Computed values

crystal & symmetry & case & observed & method & mean atomic volume [A^3/atom] \\
\hline
HfNi$_2$ZnSb$_2$ & R3m, No. 160 & - & - & r2SCAN meta-GGA & 18.0 \\
BaCd2O3 & Pmmn & - & - & r2SCAN meta-GGA & 16.1 \\
L12 VNi$_3$ & - & - & VNi3 (I4/mmm): volume = 11.31 Å³/atom (diffraction) & r2SCAN meta-GGA & 11.0 \\
RbMnTe$_2$ & I$\bar{4}$m2, No. 119 & - & - & r2SCAN meta-GGA & 35.5 \\
Li$_3$Mo$_5$N$_8$ & P2/m, No. 10 & spin polarisation off & - & r2SCAN meta-GGA & 9.4 \\
BaZnBr4 & P-421c & - & - & r2SCAN+rVV10 & 32.7 \\
CmHfTa$_3$C$_5$ & P6$_3$mc, No. 186 & - & - & r2SCAN meta-GGA & 12.2 \\
FeSc2AlO6 & P-6m2 & - & - & r2SCAN+U & 10.8 \\
copper(II) pyrophosphate & C2/m, No. 12 & - & Cu2P2O7 (C2/c): volume = 10.97 Å³/atom (diffraction) & r2SCAN meta-GGA & 14.9 \\
YbAcBe$_2$Si$_2$ & P6$_3$/mmc, No. 194 & - & - & r2SCAN meta-GGA & 19.9 \\
Cr$_2$RhO$_4$ & Fd$\bar{3}$m, No. 227 & - & - & r2SCAN+U & 11.1 \\
CdFe$_2$S$_4$ & I$\bar{4}$, No. 82 & - & - & r2SCAN meta-GGA & 22.6 \\
V$_3$NF$_3$ & P$\bar{4}$m2, No. 115 & - & - & r2SCAN+U & 11.5 \\
Y3Co2 & Pnnm & - & volume = 22.86 Å³/atom (diffraction) & DFT (PBE) & 22.4 \\
CsTaB$_2$O$_6$ & Amm2, No. 38 & - & CsTaB2O6 (Pmn21): volume = 14.41 Å³/atom (diffraction) & r2SCAN+rVV10 & 14.5 \\
UWCN & Pnma, No. 62 & spin polarisation off & - & r2SCAN meta-GGA & 12.2 \\
LaZnIn & P63/mmc & - & - & r2SCAN meta-GGA & 25.9 \\
SbSBr & Pnma & - & volume = 26.75 Å³/atom (diffraction) & DFT (PBE) & 31.0 \\
Mg$_2$SnS$_4$ & I$\bar{4}$, No. 82 & - & - & r2SCAN meta-GGA & 24.8 \\
Ca$_2$YbRuO$_6$ & P2$_1$/c, No. 14 & - & - & r2SCAN meta-GGA & 12.5 \\
Tl3SbS4 & I-43m & - & Tl3SbS4 (P1): volume = 27.74 Å³/atom (diffraction) & r2SCANh & 29.4 \\
TaW$_2$ReB$_4$ & Pmm2, No. 25 & - & - & r2SCAN meta-GGA & 10.4 \\
NaLiAg$_2$I$_4$ & I$\bar{4}$m2, No. 119 & - & - & r2SCAN meta-GGA & 29.7 \\
NiTa2Se5 & Cmcm & - & - & r2SCAN+rVV10 & 22.1 \\
LuInO$_3$ & R$\bar{3}$, No. 148 & - & - & HSE06 hybrid DFT & 13.2 \\
indium hydroxide & R3c, No. 161 & - & - & r2SCAN+rVV10 & 9.1 \\
InSn$_2$Cl$_5$ & P2$_1$/c, No. 14 & - & - & HSEsol & 27.6 \\
LaPdSi & P6$_3$/mmc, No. 194 & - & - & r2SCAN meta-GGA & 22.6 \\
LiZnPS4 & I-4 & - & volume = 20.96 Å³/atom (diffraction) & r2SCAN meta-GGA & 21.4 \\
Ca$_2$CdIrO$_6$ & R$\bar{3}$, No. 148 & - & - & r2SCAN meta-GGA & 12.9 \\
AgTiF$_6$ & Pmc2$_1$, No. 26 & - & AgTiF6 (P-1): volume = 14.10 Å³/atom (diffraction) & r2SCAN+U & 15.8 \\
K$_2$FeIO$_6$ & Fm$\bar{3}$m, No. 225 & - & - & r2SCAN meta-GGA & 12.0 \\